Calculated properties

| formula | symmetry | system | expt. | theory | remark | result |
|---|---|---|---|---|---|---|
| CoNi2GeSi2 | Pm | - | - | PBEsol | - | E_f -0.5 eV atom⁻¹ |
| NbSSe | R3m | - | - | rVV10 | - | E_f -1.0 eV atom⁻¹ |
| AlP (aluminum monophosphide) | P63mc | under an applied pressure of 10 GPa | - | r2SCAN+D4 | without LO-TO splitting | highest optical phonon frequency at Γ 493 cm-1 |
| CuNb2MoCo8 | P-4m2 | - | - | PBE | - | atomic volume 12 Å³ per atom |
| A-type yttrium sesquioxide | P-3m1 | - | Y2O3 (Ia-3): volume 14.90 Å³/atom (295 K, diffraction) | SevenNet-0 (machine-learned potential) | - | atomic volume 14 Å³ per atom |
| Sr3FeIrO6 | R-3c | - | - | PBE | - | magnetic moment per atom 0.5 μB/atom |
| HgZn3Se2Te2 | Pmm2 | - | - | PET-MAD-S 1.6+D3(BJ) (machine-learned potential) | - | E_f -0.6 eV atom⁻¹ |
| IrCu3Al8 | C222 | - | - | PBE | - | atomic volume 15 Å³ per atom |
| TaS2 | - | sheet, +3.2% biaxial strain in its plane | - | PET-MAD-S 1.6 (machine-learned potential) | without LO-TO splitting | highest optical phonon frequency at Γ 347 cm-1 |
| Ba2AlSbO6 | P4/mmm | - | - | PBE | - | bulk elastic modulus 135 GPa |
| Ti2Nb2VN5 | R3m | (0001) biaxial strain, ε = +0.5% | - | LDA | - | average DOS within approximately ±0.2 eV of the Fermi level 0.479 states/eV per atom; strain energy 0.765 meV/atom; mean in-plane normal stress in the tension-positive convention 2.633 GPa |
| delafossite AgAlO2 | R-3m | - | AgAlO2 (P63/mmc): volume 11.09 Å³/atom (diffraction) | PBE | - | atomic volume 11 Å³ per atom |
| ordered Al1.5Ga0.5O3 | R3 | - | Al1.5Ga0.5O3 (alloy, R-3c): band gap 7.88 eV (film, XPS energy-loss onset) | HSE06@PBE | - | computed electronic band gap 6.7 eV |
| Ti4S7Se | Pm | - | - | PBE+D3(BJ) | - | E_f -1.4 eV atom⁻¹ |
| TiCo2Cu | P3m1 | - | - | PBE | - | average DOS within approximately ±0.2 eV of the Fermi level 0.908 states/eV per atom; ⟨vF⟩ 2.531 10⁵ m/s; spin polarisation in the vicinity of the Fermi level -29.18 %; maximum site-projected spin moment 1.641 μ_B |
| CsCl-type PdMg | Pm-3m | - | - | LDA | - | E_f -0.8 eV atom⁻¹ |